DFT results

Ba₂SbVO₆ (P4/mmm, no. 123), AFM, alternating (110) planes | GGA-PBE | density 6.350 g/cm³ | mean distance to the nearest neighbour 2.168 Å
GaInO₃ (R3̄c, no. 167) | GGA-PBE | density 6.891 g/cm³ | mean distance to the nearest neighbour 2.023 Å | lattice constant a 5.384 Å | lattice constant c 13.39 Å | mean distance from the Ga site to its 6 nearest neighbours 2.010 Å
YHg (Pm-3m) | GGA-PBE | density 9.288 g/cm³ | mean distance to the nearest neighbour 3.227 Å | lattice constant a 3.727 Å | mean distance from the Hg site to its 8 nearest neighbours 3.227 Å [measured: a = 3.682 Å (diffraction)]
SnMoSe₃Te (P3m1, no. 156) | PBE+D3(BJ) | density 6.821 g/cm³ | mean distance to the nearest neighbour 2.747 Å | lattice constant a 3.321 Å | lattice constant c 14.76 Å | mean distance from the Sn site to its 6 nearest neighbours 3.049 Å
LiNb₂O₅ (Cmcm, no. 63) | LDA | density 4.685 g/cm³ | mean distance to the nearest neighbour 1.901 Å | lattice constant a 3.858 Å | lattice constant b 9.774 Å | lattice constant c 10.26 Å | mean distance from the Nb site to its first shell of neighbours 1.839 Å
SnGe₂C₂ (R3m, no. 160) | GGA-PBE | density 6.041 g/cm³ | mean distance to the nearest neighbour 2.140 Å | lattice constant a 3.099 Å | lattice constant c 57.10 Å | mean distance from the C site to its 4 nearest neighbours 1.902 Å
zinc-blende ZnS (F4̄3m, no. 216), under biaxial strain of -1.5% in the (001) plane | GGA-PBEsol | density 4.264 g/cm³ | mean distance to the nearest neighbour 2.310 Å | shortest distance from S to its first shell of neighbours 2.310 Å | longest distance from S to its first shell of neighbours 2.310 Å | strain normal to the (001) plane 1.843 % [measured: unstrained ZnS (F-43m): density 4080 kg/m³ (polycrystal, standard CVD)]
KF (Fm-3m), +0.8% biaxial strain in the (001) plane | r²SCAN | density 2.535 g/cm³ | mean distance to the nearest neighbour 2.651 Å | shortest distance from F to its first shell of neighbours 2.651 Å | longest distance from F to its first shell of neighbours 2.679 Å | strain normal to the (001) plane -0.286 % [measured: unstrained KF (carobbiite, Fm-3m): density 2.48 g/cm³]
CuI₂ (P4₂/nmc, no. 137) | r²SCAN+D3(BJ) | density 5.488 g/cm³ | mean distance to the nearest neighbour 2.535 Å | lattice constant a 3.960 Å | lattice constant c 12.25 Å | mean distance from the Cu site to its 4 nearest neighbours 2.535 Å
ScHg2SbO6 (Fm-3m) | GGA-PBE | density 8.292 g/cm³ | mean distance to the nearest neighbour 2.166 Å | lattice constant a 8.102 Å | mean distance from the Hg site to its 12 nearest neighbours 2.865 Å
NaTl-type LiZn | GGA-PBEsol | density 4.319 g/cm³ | mean distance to the nearest neighbour 2.624 Å | lattice constant a 6.059 Å | mean distance from the Zn site to its 8 nearest neighbours 2.624 Å [measured: a = 6.22 Å (δ'', cF16)]
NiGe (Pm3̄m, no. 221) | GGA-PBE | density 8.265 g/cm³ | mean distance to the nearest neighbour 2.578 Å | lattice constant a 2.977 Å | mean distance from the Ni site to its 8 nearest neighbours 2.578 Å
CrCoSn₂ (P2/m, no. 10) | GGA-PBEsol | density 8.238 g/cm³ | mean distance to the nearest neighbour 2.620 Å | lattice constant a 5.233 Å | lattice constant b 4.375 Å | lattice constant c 9.202 Å | β of the conventional cell 90.76 °
ordered Si₀.₁₂₅Ge₀.₈₇₅ (P3m1, no. 156) | GGA-PBEsol | density 4.941 g/cm³ | mean distance to the nearest neighbour 2.441 Å | lattice constant a 3.987 Å | lattice constant c 13.10 Å | mean distance from the Si site to its 4 nearest neighbours 2.429 Å
Ir₂Ni₆TiSi₃ (Pm, no. 6) | r²SCAN | density 10.20 g/cm³ | mean distance to the nearest neighbour 2.346 Å | lattice constant a 5.122 Å | lattice constant b 3.762 Å | lattice constant c 7.342 Å | β of the conventional cell 90.79 °
Pb₅Ge₃O₈ (Cm, no. 8) | rev-vdW-DF2 | density 8.082 g/cm³ | mean distance to the nearest neighbour 2.109 Å | lattice constant a 4.991 Å | lattice constant b 4.877 Å | lattice constant c 23.33 Å | β of the conventional cell 90.97 °